Simulation summary

## wurtzite BeS (space group P63mc)
rSCAN results
remark: doubtful: it includes the strain energy of another functional's geometry
E_f: -1.2 eV/atom
experiment: BeS (F-43m): formation enthalpy -1.21 eV/atom (298 K)

## SrAl2SnO6 (space group R32)
HSE06@PBE results
calculated Eg^dir: 2.099 eV

## Bi2IrMnO6 (space group P4mm)
revPBE results
net magnetization: 0.4 μB per atom

## SnGeSi2O8 (space group Pmmm), +1% biaxial strain in the (001) plane
PBEsol results
mean atomic volume: 10 Å³/atom

## WMoSSe3 (space group Cm)
optB88-vdW results
calculated VBM–CBM gap: 0.8 eV

## SnPb2S3 (space group Immm)
PBEsol results
d_max from Pb to its first coordination shell: 2.964 Å

## cubic BaSnO3 (space group Pm-3m), started as Pm-3m
GW (G₀W₀@PBE) results
calculated Eg^dir: 2.512 eV
experiment: smallest direct gap 3.57 eV (cubic perovskite, single crystal, 300 K, STEM-EELS)

## Hf2ZrNbO8 (space group Pmm2)
SevenNet-0 (machine-learned potential) results
remark: without LO-TO splitting
ω_max(Γ): 607 cm^-1

## EuPt3As (space group P4/nmm)
PBE+U results
E_f: -0.7 eV/atom

## Al2NP (space group P-6m2)
rVV10 results
remark: without LO-TO splitting
ω_max(Γ): 728 cm^-1

## Sr2CaO3 (space group P-3m1), -1.2% biaxial strain in the (0001) plane
SevenNet-0 (machine-learned potential) results
remark: without LO-TO splitting
ω_max(Γ): 428 cm^-1

## AgCrSe2 (space group R3m), +1% biaxial strain in the (0001) plane
CHGNet 0.3.0 (machine-learned potential) results
mean atomic volume: 22 Å³/atom
experiment: unstrained AgCrSe2 (R3m): volume 20.66 Å³/atom (4 K, diffraction)

## In3As2Sb (space group I-4m2)
PBE0 results
calculated VBM–CBM gap: 0.7 eV

## CoCu5Sn6 (space group R-3), +3% biaxial strain in the (0001) plane
PBE results
lattice constant a: 7.336 Å
lattice constant c: 15.10 Å
D_calc: 7.707 g/cc
average distance from each atom to its closest neighbor: 2.571 Å
minimum distance from Cu to its nearest neighbors: 2.485 Å
d_max from Cu to its first coordination shell: 2.818 Å

## Cs2LiFeF6 (space group P-3m1)
SevenNet-0 (machine-learned potential) results
elastic stiffness c44: 2.41 GPa

## MnFe3 (space group C2/m), +2% biaxial strain in the (001) plane
PBE results
remark: doubtful
mean atomic volume: 11 Å³/atom

## alpha-MgCl2 (space group R-3m)
GW (G₀W₀@PBEsol) results
calculated Eg^dir: 8.070 eV
experiment: band gap 9.2 eV

## NaHgP (space group P63mc)
PET-MAD-S 1.6 (machine-learned potential) results
bulk modulus B: 30 GPa

## CdZn3SeTe3 (space group P3m1), at 4.5 GPa
r2SCAN results
frequency of the lowest Γ-point optical mode (negative values denote imaginary frequencies): 22.44 cm^-1

## WMoSe4, sheet, +0.5% biaxial strain in its plane
HSE06 results
electron affinity: 3.6 eV

## Al2SeS, sheet, -2% biaxial strain in its plane
r2SCAN results
calculated VBM–CBM gap: 2.4 eV

## Ba3TaTi2O9 (space group P4/mmm), +1.12% shear strain between [100] and [001]
PBE results
elastic strain energy: 0.530 meV atom⁻¹
σ_shear: 1.132 GPa

## Fe2CoPt (space group P-6m2)
EAM (force field) results
frequency of the lowest Γ-point optical mode (negative values denote imaginary frequencies): 62.24 cm^-1

## cubic perovskite CsPbF3
WC results
mean atomic volume: 22 Å³/atom
experiment: volume 21.77 Å³/atom (diffraction)

## TiPt2S2Se4, sheet, -1% uniaxial strain along a shortest lattice vector
r2SCAN results
directionally averaged hole effective mass (harmonic mean): 0.319 mₑ
elastic strain energy: 0.986 meV atom⁻¹
uniaxial stress (tension positive): -0.801 N/m

## GaP (space group R-3m)
LDA results
mean atomic volume: 20 Å³/atom
experiment: GaP (F-43m): volume 20.24 Å³/atom (diffraction)

## HfNb2 (space group Fd-3m)
PBEsol results
frequency of the lowest Γ-point optical mode (negative values denote imaginary frequencies): 91.63 cm^-1

## zinc-blende CdS (space group F-43m), at 6 GPa
PBE results
mean atomic volume: 24 Å³/atom
experiment: CdS (F-43m) at ambient pressure: volume 24.81 Å³/atom (diffraction)

## ZnO (space group F-43m)
PBE results
mean atomic volume: 12 Å³/atom
experiment: ZnO (P63mc): volume 11.80 Å³/atom (diffraction)

## CoAl (space group R-3m)
rev-vdW-DF2 results
net magnetization: 0.3 μB per atom

## stannite Cu2ZnSiTe4 (space group I-42m)
r2SCAN results
mean atomic volume: 27 Å³/atom

## BaFe2HfO6 (space group R3), -2.4% biaxial strain in the (0001) plane
PET-OMat-S+D3(BJ) (machine-learned potential) results
elastic strain energy: 14.60 meV atom⁻¹
mean in-plane stress σ∥ (positive = tensile): -7.949 GPa